With r2SCAN, we obtain for Ga<sub>4</sub>SbAs<sub>3</sub> [Cm] (+1.5% [001] uniaxial strain) an energy relative to the unstrained cell of 1.899 meV/atom and a uniaxial stress, positive in tension of 1.670 GPa.
Experiment gives UAsTe (I4/mmm) a density of 9.836 g/cm³ (UGeTe type, X-ray diffraction) and a = 4.148, c = 17.256 Å (UGeTe type). Calculations on UAsTe [I4/mmm] with PBEsol yield a density of 10.35 g/cm³, a mean distance to the nearest neighbour of 2.945 Å, a lattice constant a of 4.101 Å, a lattice constant c of 16.81 Å and a mean distance from the As site to its 8 nearest neighbours of 2.880 Å.
With rVV10, we obtain for C<sub>2</sub>H<sub>8</sub>ClNOGe [P-1] (3 GPa) a volume of 9.1 Å³/atom.
With PBEsol, we obtain for CsAsCl6 [F-43m] a volume of 33.3 Å³/atom.
Calculations on A15 PdV<sub>3</sub> with vdW-DF2 yield a density of states within about 0.2 eV of the Fermi level of 1.647 states/eV per atom.
Calculations on ZnBe<sub>2</sub>CdS<sub>4</sub> [P3m1] with PBEsol yield a density of 3.768 g/cm³, a mean distance to the nearest neighbour of 2.193 Å, a lattice constant a of 3.657 Å, a lattice constant c of 12.33 Å and a mean distance from the Be site to its 4 nearest neighbours of 2.173 Å.
Calculations on Ni<sub>6</sub>PtPd<sub>3</sub> [Cm] (Cm-ordered, unlike-pair fraction 41%) with HISS (remark: doubtful: it includes the strain energy of another functional's geometry) yield an energy relative to the Pm order with 54% unlike pairs of -11.57 meV/atom.
Calculations on L12 Ru<sub>3</sub>Nb (-1.2% [110] uniaxial strain) with PBEsol+DMFT yield a largest lasting moment of a d shell in the paramagnet of 0.159 μB, a largest instantaneous moment of a d shell of 1.703 μB and a mass enhancement of the quasiparticles of 1.210.
As measured, unstrained CO2 (Pa-3) has a volume of 14.82 Å³/atom (150 K, diffraction). With PET-OMAD-S+D3(BJ) (machine-learned potential), we obtain for carbon dioxide phase III (+1.2% [100] uniaxial strain) a volume of 15.0 Å³/atom.
With rVV10, we obtain for CTe<sub>2</sub> (carbon ditelluride) [R-3m] a volume of 34.7 Å³/atom.
With PBEsol, we obtain for a two-dimensional structure of PbFI (uniaxially strained in-plane by +2%, normal to a shortest lattice vector, remaining dimensions unchanged) an electron affinity of 4.32 eV.
Calculations on Mo2WGe2 [P4/mbm] with r²SCAN+SOC yield a volume of 15.2 Å³/atom.
Experiment gives C12H12O4 (C2/m) a volume of 9.20 Å³/atom (293 K, diffraction). With SCAN+rVV10, we obtain for C12H12O4 [C2/m] a volume of 8.2 Å³/atom.
Experiment gives unstrained VAu2 (Cmcm) a volume of 15.93 Å³/atom (diffraction). Calculations on VAu2 [Cmcm] (-1.5% uniaxial strain along [100]) with PET-OMat-S (machine-learned potential) (remark: doubtful) yield a volume of 16.7 Å³/atom.
Calculations on Hg<sub>3</sub>BeS<sub>4</sub> [P-43m] with HISS yield a mean electron mass of 0.17 m_e.
With PET-OMat-S (machine-learned potential), we obtain for PtV<sub>3</sub>B<sub>4</sub> [Pmmm] an energy of formation of -0.70 eV/atom.
With PBEsol, we obtain for CuInO [Cmme] (5 GPa) a volume of 14.7 Å³/atom.
With r2SCAN, we obtain for CuLa<sub>2</sub>P<sub>2</sub>O [C2/m] (-1% equibiaxial strain in (001)) a longest distance from P to its first shell of neighbours of 2.308 Å and a strain normal to the (001) plane of 0.782 %.
With BEEF-vdW, we obtain for AgNb<sub>4</sub> [I4/m] a density of states within about 0.2 eV of the Fermi level of 0.938 states/eV per atom.
With r2SCAN, we obtain for Al<sub>2</sub>OsB<sub>2</sub> [P4/mbm] a density of 8.495 g/cm³, a mean distance to the nearest neighbour of 2.079 Å, a lattice constant a of 5.730 Å, a lattice constant c of 3.165 Å and a mean distance from the Os site to its 4 nearest neighbours of 2.339 Å.
Calculations on Mg<sub>6</sub>Te<sub>5</sub>Se [C2/m] with SevenNet-l3i5 (machine-learned potential) yield a volume of 25.7 Å³/atom.
Calculations on MnHgNa<sub>2</sub>Cl<sub>6</sub> [R3] with DD-r²SCANH yield a computed band gap of 3.52 eV.
When unstrained GaAs (F-43m) is measured, the electron mass is 0.07 m_e (300 K). Calculations on wurtzite gallium arsenide (sheared by +1.8% between the [0001] and [1-100] axes) with r2SCAN yield a mean electron mass of 0.05 m_e.
With HSE06, we obtain for CaAl2Te4 [I422] (+1% biaxial strain in the (110) plane) a computed smallest direct gap of 2.168 eV, an energy relative to the unstrained cell of 1.311 meV/atom and a mean in-plane stress, positive in tension of 0.674 GPa.